Ca3Y4S8 (R-3m) by r2SCAN meta-GGA → enthalpy of formation -2.39 eV atom⁻¹
ZnC6O3NH14Cl (P-1) by r2SCAN+rVV10 → enthalpy of formation -0.46 eV atom⁻¹
Ba4Au7GaF32 (P1) by HSE06 hybrid DFT → calculated smallest direct band-gap energy E_g,dir 4.57 eV, calculated E_gap with SO coupling 4.37 eV
Ni2SbTe2 (P63/mmc) by r2SCAN+rVV10 → shear modulus G 26 GPa, elastic modulus (E) 67 GPa
Rb2LaIO6 (R-3m) by HSE06 hybrid DFT → calculated E_g 4.14 eV
Cu18Sc17RhO36 (P-3m1), (10-10) surface by r2SCAN meta-GGA → surface energy γ 0.91 J m-2
LiSrN (P42/mmc), O_N defect by a hydrogen-like model (on r2SCAN's band mass) (remark: a hydrogen-like estimate) → donor energy level below the bottom of the conduction band 0.03 eV, depth of the defect's deepest level from the nearer band edge 0.03 eV
Zr2Zn (I4/mmm), (116) surface by r2SCAN meta-GGA → surface energy γ 1.79 J m-2
ordered TbSe0.5S0.5 (R3m) by r2SCAN meta-GGA → shear modulus G 54 GPa, elastic modulus (E) 136 GPa
hexagonal Mg3BN3 by DD-RSH-CAM → calculated E_g 3.54 eV
CaYO2(O2) (Cm), (010) surface by band alignment (HSE06, as a correction to r2SCAN) (remark: a learned potential puts a cut that couldn't be used 0.30 J/m² lower) → barrier height for electron injection from InP (HSE06) 0.28 eV, HSE06 valence band offset (hole barrier) from InP 0.50 eV, HSE06 limiting barrier height from InP at the most stable surface 0.28 eV
Ag2MgGeTe4(121) slab (I-4) by r2SCAN+rVV10 → surface energy γ 0.47 J m-2
Zr3O4Te2(001) slab (I4/mmm) by r2SCAN meta-GGA → surface energy γ 0.05 J m-2
SrPr4Sn15C (P4/mmm), no spin by r2SCAN meta-GGA → crystal density 7.30 g/cm³, density of states at the Fermi level 0.384 per eV per atom
PbGeS2 (Pmn21) by the study of doping limits (r2SCAN+rVV10, against HSE06's band edges) → E_CBM − E_pin for n-type doping 0.888 eV
Ga2V4O9 (P-3c1) by r2SCAN+rVV10, with faces that a learned potential relaxed and DFT didn't → E_f (5 nm NP, from slabs relaxed by MLIP, not DFT) -2.350 eV atom⁻¹
Hf2TcRh (Fm-3m) by r2SCAN meta-GGA → cell volume per atom 17.1 Å^3/atom
ordered Ba0.25Sr0.75O (Pm-3m) by r2SCAN meta-GGA → K_0 88 GPa
luzonite-type In0.25Ga0.75P(331) slab (P-43m) by r2SCAN+rVV10 (remark: may be polar) → surface energy γ 1.17 J m-2
Sr7Mg16CdP16 (Cm) by r2SCANh → calculated E_g 1.89 eV
Sr16Cu7TiO28 (P1) by r2SCAN+U → crystal density 5.34 g/cm³, energy relative to competing phases 19 meV atom⁻¹
Mg5Pd3(321) slab (I4/mcm) by r2SCAN+rVV10 → surface energy γ 1.19 J m-2
MgZr2O5 (Cmcm), neutral O vacancy, O-rich by r2SCAN meta-GGA → ΔE_f 6.72 eV
CaSn2F6 (P21/c) by r2SCAN+rVV10 → cell volume per atom 16.2 Å^3/atom [measured: CaSn2F6 (P-1): volume 16.73 Å³/atom (diffraction)]